Computed values

Calculations on strontium peroxide (No. 71) with derived from the RPA on formation and cohesion (on r2SCAN's orbitals) yield a RPA-calculated energy of formation per atom of oxygen of -3.24 eV. Calculations on CoCe3Ge3 (No. 44) with PBEsol+DMFT at 600 K with a fixed double counting and no 4f levels on trivalent Ce yield a spectral weight on magnetic ions normalised to the total at the poorer edge of the DMFT energy gap, assigned 0 if there is no gap or a broad band sets it of 0.00 %. With r2SCAN, we obtain for the (0001) surface of Sc4CoNi2 (R-3m) a surface energy per unit area of 1.0 J m-2. Calculations on Fe2YGe2 (No. 139) with r2SCAN yield a magnetic moment per atom of 1.1 μB/atom. Calculations on chalcopyrite-type CuPN2 with r2SCANh yield a formation energy of -0.3 eV/atom. Calculations on SnCa4S5 (No. 139) with r2SCAN+rVV10 yield a V/N of 23 Å^3/atom. With r2SCAN, we obtain for ZrCu4Se4 (No. 10) a first-step mass loss due to Se release of 11.9 %. As measured, NaYO2 (C2/c) has a volume of 13.62 Å³/atom (diffraction). With r2SCAN, we obtain for sodium yttrium oxide (No. 15) a V/N of 14 Å^3/atom. Calculations on B4COCl6 (No. 160) with rev-vdW-DF2 yield a magnetic moment per atom of 0.0 μB/atom. With r2SCAN, we obtain for AuBaP (No. 194) a formation energy of -1.0 eV/atom. In experiments on Lu2BaS4 (Pnma), the volume is 24.44 Å³/atom (293 K, diffraction). Calculations on Lu2BaS4 (No. 62) with r2SCAN yield a V/N of 25 Å^3/atom. With r2SCAN, we obtain for the (10-10) surface of KBaP (P-62m) a surface energy per unit area of 0.4 J m-2. Calculations on NaCe(SO4)2·H2O (P32) with r2SCAN+U yield a shear elastic modulus of 26 GPa and a Young's modulus E of 68 GPa. With r2SCAN, we obtain for the (001) face of Au2PdNd2 (No. 12) a surface energy per unit area of 1.0 J m-2. Calculations on Y6As5Te (No. 12) with r2SCAN yield a magnetic moment per atom of 0.0 μB/atom. Calculations on MoLa2O6 (No. 121) with PBE0 yield a formation energy of -3.0 eV/atom. With derived from the RPA on the volume (on r2SCAN's orbitals), we obtain for Al2Cu4Y (No. 65) a density (RPA) of 5.92 g/cm3. Calculations on Li4Fe3GaO8 (R-3m) with HSE06 yield a ρ of 4.52 g/cm3 and a formation energy ΔEcp relative to the most competing phases of 48 meV atom⁻¹. With r2SCAN, we obtain for Co4Pt3 (I4/mmm) a V/N of 13 Å^3/atom. In the lab, ZnSiAs2 (I-42d) shows a smallest direct gap of 2.13 eV (300 K, A transition, electroreflectance). Calculations on chalcopyrite zinc silicon arsenide (No. 122) with HSE06 yield a calculated minimum direct energy gap of 1.75 eV. Calculations on Ru7Co (No. 187) (without spin polarization) with r2SCAN yield a ρ of 12.13 g/cm3, a cohesive energy (E_coh) of 6.02 eV/atom and a density of states at the Fermi level of 0.955 per eV per atom. With r2SCAN, we obtain for ZnSO4 (Pnma) a bulk modulus of 80 GPa. With r2SCAN, we obtain for CoY4Te (No. 62) a largest atom-resolved magnetic moment of 1.30 μ_B, a saturation magnetisation μ_0M_s of 0.00 T, a spin polarization ratio at the Fermi energy (absolute value) of 0.00 % and an energy by which FM order is favored over the best competing order of -45 meV per magnetic atom. Calculations on Mo3Zn2N (P4132) with r2SCANh yield a ρ of 9.32 g/cm3 and a formation energy ΔEcp relative to the most competing phases of 43 meV atom⁻¹. Measurements on TiH2 (I4/mmm) find a formation enthalpy of -144.3 kJ/mol (298.15 K). Calculations on ε-titanium dihydride with r2SCAN yield a formation energy of -0.5 eV/atom. Calculations on Al4HfO8 (C2/m) with derived from the RPA on the volume (on r2SCAN's orbitals) yield a density (RPA) of 4.914 g/cm3. Calculations on YSb3S6 (P21/m) with r2SCAN+rVV10 yield a magnetic moment per atom of 0.0 μB/atom. Calculations on silicon dicarbodiimide (No. 224) with HSE06 yield a calculated minimum direct energy gap of 5.57 eV. Calculations on Co8MgSc3 (No. 160) with r2SCAN+DMFT at 600 K with a fixed double counting yield a spectral weight on magnetic ions normalised to the total at the poorer edge of the DMFT energy gap, assigned 0 if there is no gap or a broad band sets it of 0.00 %. With r2SCAN, we obtain for SnPd2Pa (No. 225) a bulk modulus of 140 GPa. With r2SCAN, we obtain for filled skutterudite CeFe4P12 (Im-3) a formation energy of -0.6 eV/atom. With derived from the RPA on a second structure type (on r2SCAN's orbitals), we obtain for B1 sodium fluoride an abs(E_RPA − E_RPA(zinc blende)) of 112 meV atom⁻¹.